DFT results

Compound & Symmetry & System & observed & Theory & Remark & Result \\
\hline
hexagonal CuAuAl$_2$O$_4$ & P$\bar{6}$m2 & at 300 K & - & r2SCAN meta-GGA & - & lattice thermal conductivity along the a axis 39 W m⁻¹ K⁻¹; lattice thermal conductivity κ$_l$ in the b direction 39 W m⁻¹ K⁻¹; κ$_L$ along c 26 W m⁻¹ K⁻¹ \\
monoclinic Y$_2$TiVO$_6$ & P2$_1$/c & at 600 K & - & r2SCAN+U & - & lattice thermal conductivity along the a axis 2.9 W m⁻¹ K⁻¹; lattice thermal conductivity κ$_l$ in the b direction 3.0 W m⁻¹ K⁻¹; κ$_L$ along c 2.7 W m⁻¹ K⁻¹ \\
2H delafossite AgAlO$_2$ & - & at 300 K & - & r2SCAN meta-GGA & - & phononic part of the thermal conductivity 43 W m⁻¹ K⁻¹; lattice thermal conductivity without isotope scattering 44 W m⁻¹ K⁻¹; lattice thermal conductivity of a polycrystal with 100 nm grains 27 W m⁻¹ K⁻¹; phonon thermal diffusivity D$_{ph}$ 16 mm²/s; heat capacity at constant volume (C$_v$) 2.76 MJ/(m³ K); heat-capacity-weighted anharmonic phonon linewidth as a percentage of frequency 0.84 \\
rhodonite (MnSiO3) & P-1 & at 300 K & - & r2SCAN+U & - & phononic part of the thermal conductivity 2.1 W m⁻¹ K⁻¹; lattice thermal conductivity without isotope scattering 2.1 W m⁻¹ K⁻¹; lattice thermal conductivity of a polycrystal with 100 nm grains 1.8 W m⁻¹ K⁻¹; phonon thermal diffusivity D$_{ph}$ 0.85 mm²/s; heat capacity at constant volume (C$_v$) 2.44 MJ/(m³ K); heat-capacity-weighted anharmonic phonon linewidth as a percentage of frequency 3.0 \\
MnGeSe3 & R-3 & at 600 K & - & r2SCAN+rVV10 & metallic, and in good metals electrons carry most of the heat; the lattice part leaves out scattering by electrons, so may be too high & phononic part of the thermal conductivity 1.8 W m⁻¹ K⁻¹; lattice thermal conductivity without isotope scattering 1.8 W m⁻¹ K⁻¹; lattice thermal conductivity of a polycrystal with 100 nm grains 1.6 W m⁻¹ K⁻¹; phonon thermal diffusivity D$_{ph}$ 1.0 mm²/s; heat capacity at constant volume (C$_v$) 1.79 MJ/(m³ K); heat-capacity-weighted anharmonic phonon linewidth as a percentage of frequency 4.8 \\
monoclinic Ba$_2$CoSi$_2$O$_7$ & - & at 600 K & - & r2SCAN+U & - & lattice thermal conductivity along the a axis 1.9 W m⁻¹ K⁻¹; lattice thermal conductivity κ$_l$ in the b direction 1.4 W m⁻¹ K⁻¹; κ$_L$ along c 1.9 W m⁻¹ K⁻¹ \\
monoclinic Li$_2$MnSiO$_4$ & Pc & at 600 K & - & r2SCAN+U & - & phononic part of the thermal conductivity 3.6 W m⁻¹ K⁻¹; lattice thermal conductivity without isotope scattering 3.6 W m⁻¹ K⁻¹; lattice thermal conductivity of a polycrystal with 100 nm grains 2.9 W m⁻¹ K⁻¹; phonon thermal diffusivity D$_{ph}$ 1.0 mm²/s; heat capacity at constant volume (C$_v$) 3.48 MJ/(m³ K); heat-capacity-weighted anharmonic phonon linewidth as a percentage of frequency 4.0 \\
marcasite-type RuAs$_2$ & - & at 300 K & thermal conductivity 16 W/(m K) (polycrystal, 295 K, laser flash) & r2SCAN meta-GGA & - & phononic part of the thermal conductivity 35 W m⁻¹ K⁻¹; lattice thermal conductivity without isotope scattering 38 W m⁻¹ K⁻¹; lattice thermal conductivity of a polycrystal with 100 nm grains 20 W m⁻¹ K⁻¹; phonon thermal diffusivity D$_{ph}$ 15 mm²/s; heat capacity at constant volume (C$_v$) 2.25 MJ/(m³ K); heat-capacity-weighted anharmonic phonon linewidth as a percentage of frequency 0.26 \\